Simulation summary

When GaYN2 [P3m1] is calculated with MACE-MPA-0 (machine-learned potential), the C44 is 41.47 GPa, the Poisson's ratio (Hill) is 0.337, the longitudinal sound speed in the polycrystalline material is 5.324 km s⁻¹, the shear sound speed (polycrystalline) is 2.643 km s⁻¹ and the Debye temperature from elastic constants is 355.4 K. We ran LDA on ordered AlAs₀.₇₅Sb₀.₂₅ [R3m] (+3.6% biaxial strain in the (10-10) plane) (remark: doubtful: the gap is so narrow that the bands may be crossed or inverted) and found that its calculated band gap is 0.1 eV. We ran MACE-MPA-0 (machine-learned potential) on HfNbO₄ [I4̄m2] and found that its isotropic shear modulus μ (Hill approximation) is 41.24 GPa, its modulus of elasticity (Hill average) is 112.6 GPa, its C11 is 250.1 GPa, its C12 is 134.3 GPa, its C13 is 94.76 GPa and its C33 is 155.6 GPa. We ran RPBE on SrCaTiMnO₆ [Pmmm] (+0.75% biaxial strain in the (001) plane) and found that its net magnetic moment μ is 0.3 μB/atom. We ran HSE06 on KMgP [P4/nmm] and found that its calculated band gap is 2.6 eV. We ran WC on CoAg [R3̄m] (no spin) (remark: doubtful) and found that its electronic DOS in a window of about ±0.4 eV centered on the Fermi energy is 1.926 states/eV per atom. As measured, unstrained ZnAl2O4 (Fd-3m) has a volume of 9.44 Å³/atom (diffraction). We ran rigid-ion Morse (force field) on gahnite (zinc aluminate) (+2.4% biaxial strain in the (001) plane) and found that its V/N is 9 Å^3/atom. We ran r²SCAN on cesium thallium trichloride (CsTlCl₃) [Fm3̄m] and found that its ΔHf is -1.5 eV atom⁻¹. We ran PBE+U on Ba2YMn3O8 [P4/mmm] and found that its V/N is 13 Å^3/atom. Experiment gives FeNi (P4/mmm) a = 2.533, c = 3.582 Å (tetrataenite, tetraauricupride type, primitive tetragonal cell, Z=1). Experiment gives FeNi (tetrataenite, P4/mmm) a density of 8.28 g/cm³. We ran PBEsol on L10 FeNi and found that its lattice constant a is 2.473 Å, its cell parameter along the c axis is 3.523 Å, its calculated density is 8.827 g/cc, its mean nearest-neighbour (NN) spacing is 2.473 Å, its shortest Fe–neighbor distance in the first coordination shell is 2.473 Å and its longest Fe–X distance (X = first-shell neighbor) is 2.482 Å. When ordered Sb₂S₁.₅Te₁.₅ [C2/m] is calculated with r2SCAN+rVV10, the calculated band gap is 0.0 eV. We ran GFN1-xTB (tight binding) on In₃PAs₂ [P3m1] (-1.5% biaxial strain in the (0001) plane) and found that its energy relative to the unstrained structure is 3.552 meV/atom and its avg. in-plane stress (+ = tension) is -1.394 GPa. When Sc₂Ge₂Te₅ [P3̄m1] is calculated with HSE06, the calculated direct gap Eg,dir is 1.059 eV. When LiPb [P6̄m2] is calculated with PBEsol (remark: without LO-TO splitting), the top zone-centre optical mode is 347 cm^-1. When Hg₂AsI [R3m] is calculated with PET-MAD-S 1.6 (machine-learned potential), the ΔHf is -0.2 eV atom⁻¹. Experimentally, TiNbCN (alloy, Fm-3m) has a Poisson's ratio of 0.22 (sound velocity). When TiNbCN [P4/mmm] is calculated with PET-OMAD-S (machine-learned potential), the C44 is 119.0 GPa, the Poisson's ratio (Hill) is 0.262, the longitudinal sound speed in the polycrystalline material is 8.445 km s⁻¹, the shear sound speed (polycrystalline) is 4.795 km s⁻¹ and the Debye temperature from elastic constants is 731.0 K. We ran SevenNet-0 (machine-learned potential) on Ta₂NbC₃ [Immm] (remark: without LO-TO splitting) and found that its top zone-centre optical mode is 533 cm^-1. When CoPd [R3̄m] (-0.75% biaxial strain in the (10-10) plane) is calculated with EAM (force field), the energy relative to the unstrained structure is 1.322 meV/atom and the avg. in-plane stress (+ = tension) is -2.128 GPa. We ran MACE-MPA-0 (machine-learned potential) on Cd₂SnGeO₆ [R3] and found that its V/N is 12 Å^3/atom. When MnCoNi₂ [F4̄3m] is calculated with SevenNet-l3i5 (machine-learned potential), the ΔHf is 0.0 eV atom⁻¹. We ran r2SCAN+rVV10 on ordered PbS₀.₅Se₀.₅ [Amm2] and found that its hole eff. mass (directional harmonic avg.) is 0.237 m0. When ordered In₀.₅Ga₀.₅Sb [Cm] (Cm order) is calculated with PBEsol, the ΔHf is -0.1 eV atom⁻¹. When SbMnO₃ [I4mm] is calculated with r2SCAN+rVV10, the largest on-site spin moment is 3.516 μB. We ran PET-MAD-S 1.6 (machine-learned potential) on HfSi [Cmmm] (on the lattice of TiSi) and found that its B0 is 217 GPa. When Ba₂CuCl₄I₂ [I4/mmm] is calculated with SCAN, the largest on-site spin moment is 0.570 μB. We ran LDA on cubic hafnium dioxide [Fm3̄m] (remark: doubtful: it includes the strain energy of another functional's geometry) and found that its energy difference ΔE with respect to the P21/c phase is 58.21 meV/atom. As measured, LiPt (P-6m2) has a volume of 13.62 Å³/atom (diffraction). We ran PBE on LiPt [P6̄m2] and found that its V/N is 14 Å^3/atom. When ZrTiO4 (Pbcn) is measured, the formation enthalpy is -2024.1 kJ/mol (298 K). When ordered Ti₀.₅Zr₀.₅O₂ [Pmn2₁] is calculated with SevenNet-l3i5 (machine-learned potential), the ΔHf is -3.1 eV atom⁻¹. When Co₄Pt₃Pd [Pmmm] (at 12 GPa) is calculated with LDA, the electronic DOS in a window of about ±0.2 eV centered on the Fermi energy is 1.156 states/eV per atom, the near-EF spin polarization is -49.38 % and the largest on-site spin moment is 1.693 μB. When cubic strontium zirconium oxide is calculated with HSE06@PBE, the calculated direct gap Eg,dir is 5.571 eV. Experiment gives MgSe (rocksalt, Fm-3m) a formation enthalpy of -272.3 kJ/mol (298 K). When wurtzite MgSe [P63mc] is calculated with PET-OMAD-S+D3(BJ) (machine-learned potential), the ΔHf is -1.2 eV atom⁻¹. When NiCuAl₂ [P4/mmm] (-1% biaxial strain in the (001) plane) is calculated with MACE-MPA-0 (machine-learned potential), the lowest Γ-point phonon frequency excluding acoustic modes (imaginary reported as negative) is 133.0 cm^-1.